crystal  symmetry  system  method  remark  result  lab value
NaPrTe2 (0001) surface  R-3m  -  band alignment in G0W0 (on r2SCAN's bands)  about 1.4 eV more on a face of like energy; 4f levels left out  ionisation energy by G0W0 4.43 eV; electron affinity by G0W0 at the most stable face 2.08 eV  -
ZnSbO3F (010) surface  Cm  -  band alignment in G0W0 (on r2SCAN's bands)  a learned potential puts a cut that couldn't be used 0.33 J/m² lower  ionisation energy by G0W0 9.75 eV; electron affinity by G0W0 at the most stable face 6.06 eV  -
BiZn6IO8F8  P2/m  (20-1) surface  band alignment in G0W0 (on r2SCAN's bands)  -  ionisation energy by G0W0 9.71 eV; electron affinity by G0W0 at the most stable face 6.62 eV  -
Cs3Ga2AsSe3 (101) surface  Pnma  -  band alignment in G0W0 (on r2SCAN's bands)  about 0.5 eV more on a face of like energy  ionisation energy by G0W0 3.78 eV; electron affinity by G0W0 at the most stable face 0.93 eV  -
InBrF2 (112) surface  I4_1/amd  -  band alignment in G0W0 (on r2SCAN's bands)  about 0.7 eV more on a face of like energy  ionisation energy by G0W0 10.69 eV; electron affinity by G0W0 at the most stable face 4.79 eV  -
TlIn(BO3)2 (10-14) surface  R-3  -  band alignment in G0W0 (on r2SCAN's bands)  -  ionisation energy by G0W0 8.71 eV; electron affinity by G0W0 at the most stable face 4.84 eV  -
RbNb3O7(O2)  C2/m  (100) face  G0W0 from r2SCAN, with the vacuum from r2SCAN  -  ionisation energy by G0W0 5.80 eV; electron affinity by G0W0 1.68 eV  -
PbGaF7  P21  (100) surface  band alignment in G0W0 (on r2SCAN's bands)  -  ionisation energy by G0W0 13.54 eV; electron affinity by G0W0 at the most stable face 8.75 eV  -
Cs3AuI2 (110) surface  P4/mmm  -  band alignment in G0W0 (on r2SCAN's bands)  -  ionisation energy by G0W0 5.93 eV; electron affinity by G0W0 1.53 eV; barrier for holes from silicon by G0W0 at the most stable face -0.01 eV; limiting barrier from silicon by G0W0 -0.01 eV; barrier for electrons from silicon by G0W0 at the most stable face 3.09 eV  -
Cs2Ba2SrO4  P3m1  (0001) surface  band alignment in G0W0 (on r2SCAN's bands)  -  ionisation energy by G0W0 2.64 eV; electron affinity by G0W0 at the most stable face -0.31 eV  -
RbSc3Ta2W2O16  P2/c  (100) surface  G0W0 from r2SCAN, with the vacuum from r2SCAN  -  ionisation energy by G0W0 4.35 eV; electron affinity by G0W0 -1.09 eV  -
ErMoO4Cl  C2/m  (001) surface  band alignment in G0W0 (on r2SCAN's bands)  4f levels left out  ionisation energy by G0W0 9.90 eV; electron affinity by G0W0 at the most stable face 4.52 eV  -
aluminum thiophosphate (100) surface  P2_1/c  -  band alignment in G0W0 (on r2SCAN's bands)  -  ionisation energy by G0W0 7.71 eV; electron affinity by G0W0 at the most stable face 3.12 eV  -
CaHg2Cd2O4(OH)F (001) surface  C2/m  -  band alignment in G0W0 (on r2SCAN's bands)  -  ionisation energy by G0W0 7.81 eV; electron affinity by G0W0 at the most stable face 5.04 eV  -
SrTa2N4  Cmcm  (110) surface  band alignment in G0W0 (on r2SCAN's bands)  about 0.4 eV less on a face of like energy  ionisation energy by G0W0 4.83 eV; electron affinity by G0W0 at the most stable face 3.81 eV  -
PtBr2F2  Pmna  (010) surface  band alignment in G0W0 (on r2SCAN's bands)  -  ionisation energy by G0W0 8.57 eV; electron affinity by G0W0 at the most stable face 6.70 eV  -
titanium dioxide (110) surface  C2/m  -  G0W0 from r2SCAN, with the vacuum from r2SCAN  -  ionisation energy by G0W0 8.38 eV; electron affinity by G0W0 4.17 eV  TiO2 (P42/mnm): ionisation energy 7.67 eV (single crystal, (110) face, UPS work function plus XPS valence-band edge); TiO2 (phase not stated): electron affinity 4.8 eV (single crystal, (110) face, derived from measured work function minus bulk Fermi level depth, UPS and conductivity)
CsK3Ba8O10  P-3m1  (0001) surface  band alignment in G0W0 (on r2SCAN's bands)  -  ionisation energy by G0W0 2.34 eV; electron affinity by G0W0 at the most stable face -0.19 eV  -
Na6SrCaBi2O10  C2  (10-1) surface, against: water  band alignment in G0W0 (on r2SCAN's bands)  a learned potential puts a cut that couldn't be used 0.16 J/m² lower  ionisation energy by G0W0 6.33 eV; electron affinity by G0W0 2.76 eV; margin for making hydrogen at pH 7 by G0W0 1.27 eV; margin for making oxygen at pH 7 by G0W0 1.08 eV; limiting margin for splitting neutral water by G0W0 at the most stable face 1.08 eV  -
GeAs2O7  P-1  (110) surface  band alignment in G0W0 (on r2SCAN's bands)  -  ionisation energy by G0W0 11.51 eV; electron affinity by G0W0 at the most stable face 5.56 eV  -
Hg2(HF)(OH)2F2  P21  (001) surface  band alignment in G0W0 (on r2SCAN's bands)  -  ionisation energy by G0W0 9.83 eV; electron affinity by G0W0 5.88 eV  -
Ga6SnO10F2 (010) surface  Cm  -  band alignment in G0W0 (on r2SCAN's bands)  -  ionisation energy by G0W0 9.07 eV; electron affinity by G0W0 at the most stable face 4.46 eV  -
radium telluride (10-10) surface  P6_3/mmc  -  band alignment in G0W0 (on r2SCAN's bands)  about 1.7 eV less on a face of like energy  ionisation energy by G0W0 6.35 eV; electron affinity by G0W0 at the most stable face 2.94 eV  -
lutetium nitride (100) surface  Fm-3m  -  band alignment in G0W0 (on r2SCAN's bands)  -  ionisation energy by G0W0 4.11 eV; electron affinity by G0W0 at the most stable face 3.37 eV  -
GeSi11C12 (11-20) surface  P31m  -  band alignment in G0W0 (on r2SCAN's bands)  -  ionisation energy by G0W0 6.65 eV; electron affinity by G0W0 3.14 eV; margin for making hydrogen at pH 7 by G0W0 0.88 eV; margin for making oxygen at pH 7 by G0W0 1.40 eV; limiting margin for splitting neutral water by G0W0 at the most stable face 0.88 eV  -
CsLa2PS2 (0001) surface  R-3m  -  band alignment in G0W0 (on r2SCAN's bands)  -  ionisation energy by G0W0 1.73 eV; electron affinity by G0W0 at the most stable face 0.48 eV  -
rock-salt BaTe  Fm-3m  (100) surface  band alignment in G0W0 (on r2SCAN's bands)  -  ionisation energy by G0W0 5.56 eV; electron affinity by G0W0 at the most stable face 2.53 eV  BaTe (cubic, Fm-3m): ionisation energy 4.8 eV (298 K, photoelectric threshold), electron affinity 1.43 eV (298 K)
pseudowollastonite-type SrGeO3  C2/c  (10-1) surface  band alignment in G0W0 (on r2SCAN's bands)  -  ionisation energy by G0W0 8.98 eV; electron affinity by G0W0 at the most stable face 2.55 eV  -
indium oxide (0001) surface  P-3  -  band alignment in G0W0 (on r2SCAN's bands)  -  ionisation energy by G0W0 9.28 eV; electron affinity by G0W0 at the most stable face 6.60 eV  In2O3 (Ia-3): ionisation energy 8.15 eV, electron affinity 4.5 eV
Sr2BiInO6  P21/c  (001) surface, against: water  band alignment in G0W0 (on r2SCAN's bands)  from the mean of two faces 1.6 eV apart; about 1.5 eV more on a face of like energy  ionisation energy by G0W0 6.53 eV; electron affinity by G0W0 3.94 eV; margin for making oxygen at pH 7 by G0W0 1.28 eV  -
Ge5O(AsO4)6 (11-20) surface  R-3  atoms: as cut  band alignment in G0W0 (on r2SCAN's bands)  -  ionisation energy by G0W0 12.40 eV; electron affinity by G0W0 6.29 eV  -
Ga2S3  P-3m1  (0001) surface  band alignment in G0W0 (on r2SCAN's bands)  about 1.6 eV more on a face of like energy  ionisation energy by G0W0 6.35 eV; electron affinity by G0W0 at the most stable face 3.49 eV  -